How well do first-principles methods describe Tl2Ge2S5 (C2/c)?

Volume
- calculated, r2SCAN meta-GGA: 27.29 Å³/atom
- calculated, r²SCAN+rVV10: 26.02 Å³/atom
- measured: 26.24 Å³/atom (diffraction)